Formula & Space group & Case & Functional & Volume [A^3/atom] & experiment \\
\hline
TiZr2HfN4 & Pmm2, #25 & +1.5% biaxial strain in the (001) plane & r²SCAN & 11.6 & - \\
Li3InSe2 & Cmme, #67 & - & SevenNet-l3i5 (machine-learned potential) & 30.5 & - \\
CaSrO2 & P-6m2, #187 & - & GGA-PBEsol & 15.1 & - \\
Ga5Sb4Bi & I-4m2, #119 & - & GGA-PBE & 30.7 & - \\
hexagonal WO3 & P6/mmm & - & GGA-PBE & 15.4 & volume 14.99 Å³/atom (diffraction) \\
Ni2PtFe4 & R-3m, #166 & - & GGA-PBE & 12.5 & - \\
ZrGeO4 & Pmma & - & rigid-ion Morse (force field) & 12.4 & ZrGeO4 (I41/a): volume 10.41 Å³/atom (diffraction) \\
WNbRbO6 & Imma, #74 & - & GGA-PBEsol & 15.5 & - \\
Co4GeSi3 & R3 & at 2.5 GPa & PET-MAD-S 1.6 (machine-learned potential) & 10.7 & - \\
In2NaSr & Fm-3m, #225 & - & PET-OMat-S (machine-learned potential) & 30.3 & - \\
FeBi2ScO6 & R3, #146 & - & MACE-MPA-0 (machine-learned potential) & 13.7 & - \\
Ni2RhFe & P3m1, #156 & - & MACE-MPA-0 (machine-learned potential) & 12.3 & - \\